DFT results

Compound, Space group, Method, Result, experiment
YH3, Pmmn, hybrid DFT (HSE06), calculated band gap E_g 1.62 eV, YH3 (P-3c1): band gap = 2.45 eV
B2 CoGa, Pm-3m, HISS, atomic volume 11.2 Å3/atom, volume = 11.98 Å³/atom (diffraction)